Calculated properties

formula & space group & case & theory & result & experimental value \\
\hline
ScAl₂C₂ (scandium aluminum carbide) & P-3m1, trigonal & - & r2SCAN & resistivity at 300 K of a square wire 8 nm wide in r2SCAN 22.2 μΩ cm & - \\
C4 O4 Ti7 & P-3m1, trigonal & - & r2SCAN+rVV10 & formation energy -1.95 eV per atom & - \\
Ca1 Cl2 O4 & C2/m, monoclinic & - & r2SCAN+rVV10 & lowest optical vibration at Γ 53 cm⁻¹; highest vibration at Γ, with the longitudinal shift 893 cm⁻¹ & - \\
K₃Be₂F₇ (potassium beryllium fluoride) & C2, monoclinic & - & r2SCAN & electronic permittivity 1.87 & - \\
LiCuZrS3 & Cmc21 & gap: HSE06, wavelength: 589, thickness: 500 & an independent-particle absorption spectrum (r2SCAN+rVV10, shifted to HSE06's gap) & calculated height of the onset of absorption above the band gap 0.03 eV; spread of the onset of absorption between polarisations 0.84 eV; absorption coefficient at 589 nm 4.23 per μm; limiting solar efficiency of a film 500 nm thick 31.2 %; refractive index at 589 nm 3.17; birefringence at 589 nm 0.560 & - \\
GeIr2Se2S & Pc & - & r2SCAN+rVV10 & formation energy -0.47 eV per atom & - \\
Ga2TeSe2 & Cc & - & r2SCAN+rVV10 & density 5.33 g/cm³; energy above competing phases 30 meV/atom; cohesive energy 3.36 eV/atom & - \\
LiYAu₂P₂ (lithium yttrium gold phosphide) & P-3m1, trigonal & - & r2SCAN & density 8.31 g/cm³; energy above competing phases 102 meV/atom; cohesive energy 4.04 eV/atom; states at Fermi level 0.08 per eV per atom & - \\
CsCl-type YZn & - & - & PBEsol, at 300 K with vibrations & volume at 300 K with vibrations by PBEsol 22.08 Å³ per atom & volume = 22.90 Å³/atom (diffraction) \\
Ag4CuI4Br & P21 & - & r2SCAN+rVV10 & formation energy -0.25 eV per atom & - \\
F6 Ga2 Si1 & Fm-3m, cubic & - & HSE06+D3 & net magnetic moment 0.00 μB per atom & - \\
Ba₃TiS₅ (barium titanium sulfide) & Pnma, orthorhombic & - & r2SCAN+rVV10 & net magnetic moment 0.00 μB per atom & - \\
Sc-Rh-Al compound ScRhAl₅ & P4/mmm, tetragonal & - & phonons alone in r2SCAN, at 300 K & mean free path of electrons at 300 K in r2SCAN 13.2 nm & - \\
Ir3SbS6 & P-31m & temperature: 300 & Boltzmann equation in PET-MAD, on a structure that the potential relaxed and DFT didn't & mean lattice thermal conductivity at 300 K by the Boltzmann equation in a learned potential 1.82 W/(m K); lattice thermal conductivity in its best direction at 300 K by the Boltzmann equation in a learned potential 2.38 W/(m K); lattice thermal conductivity in its worst direction at 300 K by the Boltzmann equation in a learned potential 0.71 W/(m K); ratio of the best direction's lattice thermal conductivity to the worst's at 300 K by the Boltzmann equation in a learned potential 3.36; mean lattice thermal conductivity with one isotope of each element at 300 K by the Boltzmann equation in a learned potential 1.83 W/(m K); mean width of the phonons, as a share of their frequency, at 300 K by the Boltzmann equation in a learned potential 5.4 % & - \\
La-Ni-Pd compound La₃NiPd₄ & P-6, hexagonal & - & PBEsol with the coupling to phonons & Sommerfeld coefficient γ 11.21 mJ/(mol K²) & - \\
Br1 Cl1 Zn1 & I2₁2₁2₁, orthorhombic & - & r2SCAN+rVV10 & density 3.78 g/cm³; cohesive energy 2.70 eV/atom & - \\
Mg-Ag-Sn compound MgAg₆Sn & Fm-3m, cubic & - & r2SCAN & net magnetic moment 0.00 μB per atom & - \\
Li₆Zr₄S₁₁ (lithium zirconium sulfide) & P-1, triclinic & - & DD-r2SCANH with spin-orbit coupling & excess of the least direct gap over the band gap by DD-r2SCANH 0.36 eV & - \\
Na1 Sb1 Se2 & C2/c, monoclinic & - & r2SCAN+rVV10 & calculated Kane energy of the transition across the least direct gap 0.00 eV & - \\
Ge1 P2 S6 Zn1 & R3, rhombohedral & - & r2SCAN+D4, harmonic & lowest optical phonon at Γ (negative if imaginary) by r2SCAN 18 cm⁻¹; highest phonon at Γ without the LO shift by r2SCAN 573 cm⁻¹; lowest phonon among the waves that double the cell (negative if imaginary) by r2SCAN -35 cm⁻¹; most imaginary phonon (negative, or 0 if there is none) by r2SCAN -35 cm⁻¹; top of the phonon spectrum by r2SCAN 599 cm⁻¹ & - \\
Cl6 Cs2 Ge1 Zn1 & R3m, rhombohedral & - & r2SCAN+rVV10 & lowest optical vibration at Γ -28 cm⁻¹; highest vibration at Γ, with the longitudinal shift 374 cm⁻¹ & - \\
RbBi2F7 & Cmcm & - & r2SCAN & volume 17.8 Å³ per atom & - \\
Mo3Re & Pm-3n & - & linear response in PBEsol & electron-phonon coupling λ 0.80 & Re0.25Mo0.75 (alloy, Im-3m): electron–phonon coupling constant = 0.69 (by McMillan's formula, McMillan formula) \\
LuYSb2 & R-3m & - & PBEsol & resistivity at 300 K 17.2 μΩ cm & - \\